DFT results

| Compound | Space group | System | expt. | Theory | Remark | Result |
|---|---|---|---|---|---|---|
| U2W | I4/mmm, no. 139 | (100) surface, film thickness 6.8 Å | - | DFT (PBEsol) | - | workfunction 3.64 eV |
| CoNiW2P4 | P-3m1, no. 164 | (11-20) surface, film thickness 8.2 Å | - | HISS | - | calculated VBM–CBM gap 0.00 eV |
| Hf3Pd5 | P4/mmm, no. 123 | - | - | mBEEF | doubtful: it includes the strain energy of another functional's geometry | ΔH_f -0.88 eV/atom |
| L12 Ni3Ge | - | germanium-site bismuth (Bi_Ge), 1 out of 8 | - | BEEF-vdW | - | average DOS within approximately ±0.4 eV of the Fermi level 0.708 states/eV per atom |
| PbFCl-type NdSF | - | (100) surface, film thickness 5.8 Å | - | DFT (r2SCAN) | doubtful: the cell isn't fully relaxed | max. atomic spin moment m_s 3.009 Bohr magnetons |
| hcp Rh | P63/mmc | neutral Rh vacancy, 36-atom cell | - | DFT (PBEsol) | - | average DOS within approximately ±0.4 eV of the Fermi level 1.639 states/eV per atom |
| MoAl | Fd-3m, no. 227 | aluminum-site zinc (Zn_Al), 1 out of 16 | - | DFT (PBEsol) | - | substitution energy 0.79 eV |
| Ba2La2CoTe2O12 | R-3 | - | ordered moment 0.63 μB (for Co, 1.6 K, powder neutron diffraction) | hybrid DFT (HSE06) | - | elastic constant C44 46.16 GPa; max. atomic spin moment m_s 2.709 Bohr magnetons; polycrystalline Poisson's ratio ν (Hill average) 0.290; longitudinal sound velocity v_l (polycrystalline) 5.045 km s⁻¹; transverse elastic wave velocity in the polycrystal 2.745 km s⁻¹; θ_D^el 380.4 K |